Calculated properties

## monoclinic Ag₂Al (Cm)
r²SCAN results
V/N: 16.6 Å³ per atom

## C28H32Cl2MnN8O2 (P-1)
r2SCAN+rVV10 results
V/N: 9.7 Å³ per atom

## monoclinic Pd₇In₃ (C2/m)
r²SCAN results
V/N: 16.3 Å³ per atom

## orthorhombic Ca₂Zn₃Al₅ (Ibam)
r²SCAN results
V/N: 19.4 Å³ per atom

## tetragonal PrSeF (P4/nmm)
r²SCAN results
V/N: 20.0 Å³ per atom

## tetragonal BaMg₂F₆ (P4/mmm)
r²SCAN results
V/N: 14.4 Å³ per atom

## hexagonal Ti₆BBi₂ (P6̄2m)
r²SCAN results
V/N: 17.5 Å³ per atom

## KHg5Cl11 (C2/m)
r2SCAN+rVV10 results
V/N: 26.7 Å³ per atom

## Ra2HOAt (C2/m)
r2SCAN+rVV10 results
V/N: 31.5 Å³ per atom

## cubic PtZnIn (F4̄3m)
r²SCAN results
V/N: 19.6 Å³ per atom

## UB2 (P6/mmm)
r²SCAN results
V/N: 11.1 Å³ per atom
measured: volume = 11.28 Å³/atom (diffraction)

## Ge2BrCl3 (C2/m)
r2SCAN+rVV10 results
V/N: 28.4 Å³ per atom

## LiCa2IO6 (R-3)
r²SCAN results
V/N: 11.6 Å³ per atom

## rhombohedral Mg₃Cu₈Ga (R3m)
r²SCAN results
V/N: 13.7 Å³ per atom

## Pd3Ga2Al8 (Cmmm)
r²SCAN results
V/N: 16.8 Å³ per atom

## rhombohedral Ca₃TiTa₃N₈ (R3̄m)
r²SCAN results
V/N: 12.5 Å³ per atom